Simulation summary

Compound, Symmetry, System, Theory, Remark, Result, lab value
orthorhombic VRhAs (vanadium rhodium arsenide), "Pnma, #62", "(100) surface plane, 12.1 Å thick layer", DFT-PBEsol, doubtful, mean distance to the nearest neighbour 2.383 Å; distance between the film's outermost nuclei 10.24 Å; shortest distance between two atoms 2.275 Å, -
MgSnP (magnesium tin phosphide), -, "(10-11)-cut slab, film thickness ~8 Å, plane indexed on the ordered lattice, Ge replacing the outermost Sn atoms", DFT (r2SCAN), -, density of states within about 0.2 eV of the Fermi level 0.392 states/eV per atom, -
PbSnSTe, Cm, "(010) surface, 10.7 Å film", HISS, doubtful: it includes the strain energy of another functional's geometry, surface energy 0.28 J/m2, -
Zr2S, P-3m1, "Se substituting for S, 1 in 9", DFT (r2SCAN), -, lattice constant a 3.531 Å; lattice constant c 5.700 Å; mean distance from the doped site to its 6 nearest neighbours 2.659 Å; change in volume per atom 0.963 %, -
monoclinic Pb7Se6Te, "C2/m, #12", "(100) surface plane, 13.6 Å thick layer", MVS, -, electron affinity 3.27 eV, -
monoclinic Pd3PtGe2 (palladium platinum germanide), "C2/c, #15", "(001) surface plane, 7.6 Å thick layer", hybrid DFT (HSE06), -, theoretical band gap 0.00 eV, -
NaTi5Se8, C2/m, "neutral Se vacancy (site 4 of 4), 28-atom cell", r2SCAN-L, -, density of states within about 0.4 eV of the Fermi level 0.759 states/eV per atom, -
monoclinic Lu2PdPtSi2 (lutetium palladium platinum silicide), "Pc, #7", -, BEEF-vdW, doubtful: it includes the strain energy of another functional's geometry, energy of mixing from LuPtSi and LuPdSi in the I41md structure -0.555 meV/atom, -
hexagonal ScNi5 intermetallic, "P6/mmm, #191", -, MACE-MPA-0 (machine-learned potential), -, volume 12.9 Å³/atom, volume 12.34 Å³/atom (diffraction)
Ta2S (tantalum sulfide), -, freestanding sheet, TM, -, theoretical gap between filled and empty levels 0.000 eV, -
Sr2Rh4NiSb3, P-4m2, "neutral Sr-on-Rh antisite (site 3 of 3), 30-atom cell, from the pure elements", hybrid DFT (HSE06), doubtful: it includes the strain energy of another functional's geometry, formation energy 1.45 eV, -
hexagonal CaPd2Sn intermetallic, "P63/mmc, #194", "substitutional Zn on the Sn site, 1 of 8 replaced", DFT (r2SCAN), -, density of states within about 0.4 eV of the Fermi level 0.459 states/eV per atom, -
monoclinic VInF3 (vanadium indium fluoride), "C2/m, #12", "(110) surface plane, 11.1 Å thick layer", DFT (r2SCAN), -, work function 4.04 eV, -
Rb2CaNiF6, Fm-3m, "neutral F vacancy, 30-atom cell", PBE0, -, theoretical widest gap near the Fermi level 3.027 eV; theoretical gap between filled and empty levels 3.027 eV; net spin moment of the cell 5 μB; largest spin moment on one atom 1.803 μB, -
Hf3NbMo2N6, R3, "neutral Hf vacancy (site 1 of 3), 48-atom cell", DFT (r2SCAN), -, density of states within about 0.4 eV of the Fermi level 0.352 states/eV per atom, -
orthorhombic Y3TaO7 (yttrium tantalum oxide), "Cmcm, #63", -, MS1, -, theoretical widest gap near the Fermi level 3.865 eV; theoretical gap between filled and empty levels 3.865 eV, -
cubic Co4CuSe8 (cobalt copper selenide), "F-43m, #216", "(001) surface plane, 9.8 Å thick layer", hybrid DFT (HSE06), -, theoretical band gap 0.00 eV, -
monoclinic RhSbS3, "P21/m, #11", "freestanding sheet, 2L", r2SCAN+D3(BJ)+SOC, -, cleavage energy 0.36 J/m2, -
trigonal ScGe2BiSe5, "P3m1, #156", "substitutional Ag on the Ge site (site 2 of 2), 1 of 8 replaced", DFT (LDA), doubtful: it includes the strain energy of another functional's geometry, substitution energy 0.03 eV, -
Hf3ZrC2N2, P4mm, "P substituting for C (next to 5 Hf and 1 Zr), 1 in 8", r2SCAN+rVV10, -, density of states within about 0.4 eV of the Fermi level 0.222 states/eV per atom, -
Y2ScCu3, P4/mmm, "(110) surface, 9.5 Å film", r2SCAN+D3(BJ)-ATM, -, density of states within about 0.2 eV of the Fermi level 0.859 states/eV per atom, -
tetragonal Y2Ir3CoGa4 intermetallic, "P-4m2, #115", "neutral Ir-site vacancy (4-fold site), 30 atoms per supercell, pure elements as reference", PET-OMAD-S (machine-learned potential), -, formation energy 0.93 eV, -
monoclinic hafnium triselenide, "P21/m, #11", "substitutional Ge on the Se site (site 1 of 3), 1 of 24 replaced", DFT (r2SCAN), doubtful: it includes the strain energy of another functional's geometry, substitution energy 1.99 eV, -
tetragonal Ti5Ga3 intermetallic, "I4/mcm, #140", -, DFT-PBEsol, -, density of states within about 0.4 eV of the Fermi level 1.054 states/eV per atom; spin polarisation near the Fermi level -6.53 %; largest spin moment on one atom 0.372 μB, -